First-principles data

We ran DFT (PBEsol) on Al<sub>5</sub>Co<sub>4</sub>Zn (P4/mmm) and found that its volume is 11.9 Å^3/atom. We ran MS-PBEl on the (110) surface of Ca2LaY (P4mm) (5.3 Å film) (remark: doubtful: it includes the strain energy of another functional's geometry) and found that its γ<sub>surf</sub> is 0.62 J/m2. We ran DFT (LDA) on a neutral Zr vacancy (8-fold site) in Zr3Pd4Sb4 (P1) (33-atom cell) and found that its electronic DOS in a window of about ±0.4 eV centered on the Fermi energy is 0.488 states/eV per atom. We ran r²SCAN+D3(BJ) on ordered CuSn<sub>0.5</sub>Ge<sub>0.5</sub>O<sub>3</sub> (Pmm2) and found that its electronic DOS in a window of about ±0.4 eV centered on the Fermi energy is 0.360 states/eV per atom. We ran r²SCAN+rVV10 on a neutral vacancy on the Mg sublattice (V<sub>Mg</sub>) (next to 2 Ga and 10 Mg) in CrGaMg<sub>14</sub> (P-6m2) (32 atoms per supercell, pure elements as reference) (remark: doubtful: it includes the strain energy of another functional's geometry) and found that its E<sub>form</sub> is 1.04 eV. We ran DFT (r2SCAN) on the (010) Ge<sub>2</sub>PdSr<sub>2</sub> surface (C2/m) (8.8 Å thick) and found that its electronic DOS in a window of about ±0.2 eV centered on the Fermi energy is 0.440 states/eV per atom. We ran vdW-DF3-opt1 on a N dopant on an O site (N<sub>O</sub>) (next to 2 Ru) in O<sub>5</sub>RuW (Pmma) (1 out of 20) (remark: doubtful: the average over energy may be far from the value at the Fermi level itself, and can even change the other way) and found that its electronic DOS in a window of about ±0.4 eV centered on the Fermi energy is 0.223 states/eV per atom. When Ag<sub>3</sub>AuMg (Cmcm) is calculated with MS-PBEl, the electronic DOS in a window of about ±0.2 eV centered on the Fermi energy is 0.291 states/eV per atom. In the lab, Li2IrO3 (C2/m) shows a band gap of 0.34 eV (optical conductivity onset). We ran HISS+SOC on honeycomb lithium iridate and found that its calculated band gap E<sub>g</sub> is 1.95 eV. When a neutral vacancy on the Al sublattice (V<sub>Al</sub>) in AlTaY (P4/nmm) (24 atoms per supercell, pure elements as reference) is calculated with r²SCAN+SOC, the E<sub>form</sub> is 2.61 eV. When the (110) surface of TiPd2In (Fm-3m) (4.5 Å film) is calculated with DFT (r2SCAN), the γ<sub>surf</sub> is 1.33 J/m2. When neutral H at an interstitial site (H<sub>i</sub>) in La<sub>2</sub>O<sub>6</sub>PdSc (C2/m) (30 atoms per supercell) is calculated with OFR2 (remark: doubtful: the average over energy may be far from the value at the Fermi level itself, and can even change the other way), the electronic DOS in a window of about ±0.4 eV centered on the Fermi energy is 0.169 states/eV per atom.